Simulation summary

Crystal & Symmetry & System & Method & Remark & Result & experiment \\
\hline
Pb$_{2}$Co$_{2}$Sr & I4/mmm, tetragonal & at the lattice parameters of SrCo$_{2}$Sn$_{2}$ & PBEsol & - & DOS near E$_{F}$ (about ±0.2 eV) 0.748 states/eV per atom & - \\
AlInN$_{2}$ & R$\bar{3}$m, rhombohedral & P = 2.5 GPa & SevenNet-0 (machine-learned potential) & - & average volume per atom 10.6 Å3/atom & - \\
Li$_{4}$K$_{4}$Te$_{3}$Se & Pm, monoclinic & - & PBEsol & - & hole effective mass (harmonic mean over directions) 0.622 m₀; isotropic shear modulus μ (Hill approximation) 14.91 GPa; polycrystalline Young's modulus (Hill) 36.69 GPa; largest normal-mode wavenumber at the simulation cell's Brillouin-zone center 311.6 cm⁻¹; formation energy referenced to the Pnma phases of KLiTe and KLiSe 8.089 meV per atom; Voigt-Reuss-Hill Poisson ratio ν$_{VRH}$ 0.231 & - \\
SrLi$_{2}$I$_{4}$ & C2/m, monoclinic & at the lattice parameters of Li$_{2}$CaI$_{4}$ & GW (G0W0 from r2SCAN) & - & theoretical E$_{gap}$ 6.31 eV & - \\
LaAg4 & I4/mmm & - & r²SCAN & - & theoretical E$_{gap}$ 0.00 eV & - \\
Mg$_{2}$PSb$_{3}$ & Cmc2$_{1}$, orthorhombic & - & MACE-MPA-0 (machine-learned potential) & - & heat of formation -0.03 eV/atom & - \\
Pd$_{2}$MgBa & R$\bar{3}$m, rhombohedral & - & HSE06 & - & theoretical E$_{gap}$ 0.00 eV & - \\
HfCu3Se2S2 & Cmm2 & - & PBEsol & - & heat of formation -0.56 eV/atom & - \\
Zr$_{2}$CN & R$\bar{3}$m, rhombohedral & - & PBEsol & - & bulk modulus 252 GPa & - \\
SrMg2H6 & P4/mmm & at 16 GPa & MACE-MPA-0 (machine-learned potential) & - & lowest q = 0 optical phonon frequency ν$_{opt}$ (minus sign if imaginary) -314.2 cm⁻¹ & - \\
Al$_{2}$BP$_{2}$As & P3m1, trigonal & +1% biaxial strain in (0001), no Poisson relaxation & B3LYP & - & theoretical E$_{gap}$ 2.49 eV & - \\
ScCdAsSe & R3m, rhombohedral & - & LDA & - & average electron effective mass 0.19 m₀ & - \\
1T-PdSe2 & P-3m1 & - & r²SCAN & - & average volume per atom 20.5 Å3/atom & PdSe2 (Pbca): volume 21.20 Å³/atom (diffraction) \\
PdCs$_{2}$F$_{3}$Cl & Amm2, orthorhombic & - & HISS & doubtful & hole effective mass (harmonic mean over directions) 4.817 m₀ & - \\
chromium monocarbide & Fm$\bar{3}$m, cubic & - & SCAN & - & total magnetic moment per atom 0.94 μ_B/atom & - \\
Al$_{2}$InNAs$_{2}$ & Cm, monoclinic & - & HSE06 & - & DOS near E$_{F}$ (about ±0.2 eV) 0.022 states/eV per atom & - \\